When Ca3ZnN (Pm-3m) is calculated with LDA, the electronic DOS in a window of about ±0.4 eV centered on the Fermi energy is 0.681 states/eV per atom.
As measured, Fe2SrOS2 (Pmmn) has an ordered moment of 3.3 μB (for Fe, 10 K, neutron powder diffraction). When Fe$_{2}$SrOS$_{2}$ (Pmmn) is calculated with LAK (remark: not the ground state), the electronic DOS in a window of about ±0.4 eV centered on the Fermi energy is 0.276 states/eV per atom, the spin polarization near the Fermi level is -99.99 % and the maximum atom-resolved spin moment is 3.528 Bohr magnetons.
When Bi replacing S (Bi$_\text{S}$) (site 1 of 4) in VMoNb$_{2}$S$_{8}$ (Imm2) (on 1 of 16 sublattice sites) is calculated with optPBE-vdW, the electronic DOS in a window of about ±0.4 eV centered on the Fermi energy is 0.667 states/eV per atom.
When a neutral Se vacancy (site 2 of 4) in TaMo3Se4Te4 (P1) (24-atom cell) is calculated with HSE06, the electronic DOS in a window of about ±0.4 eV centered on the Fermi energy is 0.089 states/eV per atom.
We ran MGGAC on CaC$_{6}$ (P6$_{3}$/mmc) and found that its electronic DOS in a window of about ±0.4 eV centered on the Fermi energy is 0.196 states/eV per atom.
We ran PBEsol on Y$_{2}$La$_{4}$SbP$_{3}$ (Amm2) and found that its electronic DOS in a window of about ±0.4 eV centered on the Fermi energy is 0.772 states/eV per atom and its formation energy referenced to the P4/mbm phases of La$_{2}$YSb$_{2}$ and La$_{2}$YP$_{2}$ is 20.49 meV per atom.
We ran PBEsol on Mo substituting for Ti in TiMnCu4In2 (P4/mmm) (1 in 4) and found that its electronic DOS in a window of about ±0.4 eV centered on the Fermi energy is 0.447 states/eV per atom, its spin polarization near the Fermi level is 2.03 %, its total spin magnetic moment of the cell is 16.54 Bohr magnetons and its maximum atom-resolved spin moment is 3.693 Bohr magnetons.
We ran TM on Bi replacing Si (Bi$_\text{Si}$) in Zr$_{2}$Si (I4/mcm) (on 1 of 8 sublattice sites) and found that its electronic DOS in a window of about ±0.4 eV centered on the Fermi energy is 0.559 states/eV per atom.
We ran TM on In replacing Ir (In$_\text{Ir}$) in IrFe$_{7}$ (P4/mmm) (on 1 of 4 sublattice sites) and found that its electronic DOS in a window of about ±0.4 eV centered on the Fermi energy is 0.788 states/eV per atom, its spin polarization near the Fermi level is -1.28 %, its total spin magnetic moment of the cell is 72.39 Bohr magnetons and its maximum atom-resolved spin moment is 2.616 Bohr magnetons.
When MoTa$_{2}$ZrS$_{8}$ (Pmm2) is calculated with MVS, the electronic DOS in a window of about ±0.4 eV centered on the Fermi energy is 0.348 states/eV per atom, the spin polarization near the Fermi level is 16.88 % and the maximum atom-resolved spin moment is 0.386 Bohr magnetons.
We ran r2SCAN on Ag3TeS3 (P21/m) and found that its electronic DOS in a window of about ±0.4 eV centered on the Fermi energy is 0.221 states/eV per atom.
We ran r2SCAN on a neutral Fe antisite on the Mn site (Fe$_\text{Mn}$) in Al$_{2}$MnFe (P4/mmm) (periodic cell with 32 atoms) (remark: doubtful) and found that its electronic DOS in a window of about ±0.4 eV centered on the Fermi energy is 0.510 states/eV per atom, its spin polarization near the Fermi level is -28.77 %, its total spin magnetic moment of the cell is 30.96 Bohr magnetons and its maximum atom-resolved spin moment is 3.386 Bohr magnetons.
We ran PBEsol on a neutral In antisite on the La site (In$_\text{La}$) (10-fold site) in InZn$_{2}$La$_{4}$ (R$\bar{3}$m) (periodic cell with 28 atoms) and found that its electronic DOS in a window of about ±0.4 eV centered on the Fermi energy is 0.989 states/eV per atom.
We ran BEEF-vdW on S substituting for Cl (site 1 of 2) in Zr6NiCl15 (Im-3m) (1 in 30) and found that its electronic DOS in a window of about ±0.4 eV centered on the Fermi energy is 0.319 states/eV per atom.
When N substituting for S (site 1 of 2) in Pt2SSe2Te (Cm) (1 in 6) is calculated with HISS, the electronic DOS in a window of about ±0.4 eV centered on the Fermi energy is 0.102 states/eV per atom.
When LaMg$_{6}$Ca (P$\bar{6}$m2) is calculated with PBEsol, the electronic DOS in a window of about ±0.4 eV centered on the Fermi energy is 0.762 states/eV per atom.
When Zn replacing As (Zn$_\text{As}$) in PdLaAs (P6$_{3}$/mmc) (on 1 of 8 sublattice sites) is calculated with r2SCAN (remark: doubtful: the average over energy may be far from the value at the Fermi level itself, and can even change the other way), the electronic DOS in a window of about ±0.4 eV centered on the Fermi energy is 0.345 states/eV per atom.
When Br replacing S (Br$_\text{S}$) in ZrS (P4/nmm) (on 1 of 16 sublattice sites) is calculated with r2SCAN+rVV10, the electronic DOS in a window of about ±0.4 eV centered on the Fermi energy is 0.546 states/eV per atom.
We ran mBEEF on ordered Mo$_{0.5}$W$_{0.5}$Pd$_{2}$ (Pmmn) and found that its electronic DOS in a window of about ±0.4 eV centered on the Fermi energy is 0.586 states/eV per atom.
When Pt3NiSe8 (R-3m) is calculated with r2SCAN+rVV10, the electronic DOS in a window of about ±0.4 eV centered on the Fermi energy is 0.193 states/eV per atom.
When a neutral Al antisite on the Ag site (Al$_\text{Ag}$) in AlZn$_{2}$AgAu$_{4}$ (R$\bar{3}$m) (periodic cell with 32 atoms) is calculated with HSE06, the electronic DOS in a window of about ±0.4 eV centered on the Fermi energy is 0.215 states/eV per atom.
We ran OFR2 on the neutral Hf vacancy (V$_\text{Hf}$) in ordered Hf$_{0.5}$Ti$_{0.5}$N (I4$_{1}$/amd) (periodic cell with 32 atoms) and found that its electronic DOS in a window of about ±0.4 eV centered on the Fermi energy is 0.378 states/eV per atom.
We ran rSCAN on TiZr$_{2}$CN$_{2}$ (P3m1) and found that its electronic DOS in a window of about ±0.4 eV centered on the Fermi energy is 0.303 states/eV per atom.
When a neutral Pt antisite on the Pd site (Pt$_\text{Pd}$) in Pd$_{3}$PtFe$_{12}$ (Im$\bar{3}$m) (periodic cell with 32 atoms) is calculated with PBEsol, the electronic DOS in a window of about ±0.4 eV centered on the Fermi energy is 1.212 states/eV per atom, the spin polarization near the Fermi level is -35.81 %, the total spin magnetic moment of the cell is 66.38 Bohr magnetons and the maximum atom-resolved spin moment is 2.698 Bohr magnetons.